Simulation summary

PBEsol run on Zn4Se3S [P-43m] finished: static dielectric constant = 10.0
LDA run on C, B_{C} in a sheet, 5.56% B-doped, at an in-plane biaxial strain of +2% (remark: doubtful) finished: work function Φ = 5.65 eV
LDA run on willemite-II Si₃N₄ finished: theoretical largest energy gap near the Fermi level = 3.931 eV, theoretical E_LUMO − E_HOMO = 3.931 eV [measured: Si3N4 (amorphous): band gap 5.0 eV (298 K)]
MACE-MPA-0+D3(BJ) (machine-learned potential) run on ilmenite NbLiO₃ finished: atomic volume = 11.3 Å3/atom [measured: volume 11.26 Å³/atom (diffraction)]
PBEsol run on ordered ZnGa₀.₅Al₁.₅O₄ [P1], neutral Al_{Zn} (site 1 of 2), 28-atom host supercell finished: mean outward relaxation of the nearest neighbours around the defect = -0.151 Å, largest displacement of a host atom = 0.177 Å
PBEsol run on ordered Ta₀.₇₅Nb₀.₂₅N [Pmm2], Zr_{Ta} (site 2 of 3), 1/12 substitution (remark: doubtful) finished: DOS near EF (about ±0.4 eV) = 0.164 states/eV per atom
r²SCAN run on Fe₂BaPAs [I4mm] finished: a-axis lattice constant = 3.847 Å, lattice parameter c = 12.56 Å
PBEsol run on ordered Sn₀.₅Si₀.₅C(11-20) slab [P6₃mc], 8.4 Å thin film finished: EA = 4.40 eV
WC run on FePt, (110) surface slab, thickness ≈ 8 Å, Co substituted for the outermost Fe finished: net magnetic moment μ = 1.45 μB/atom
PBE0@PBE run on ordered Ge₁.₅Si₁.₅N₄ [Imm2], neutral Ge_{Si} (6-fold site), 28-atom host supercell finished: theoretical largest energy gap near the Fermi level = 3.935 eV, theoretical E_LUMO − E_HOMO = 3.935 eV
MACE-MPA-0 (machine-learned potential) run on Na3As-type Na₃Sb(0001) slab, 14.3 Å thin film finished: E_surf = 0.25 J/m²
PET-OMAD-S (machine-learned potential) run on MgSr(110) slab [Pm-3m], 14.8 Å thin film finished: E_surf = 0.40 J/m²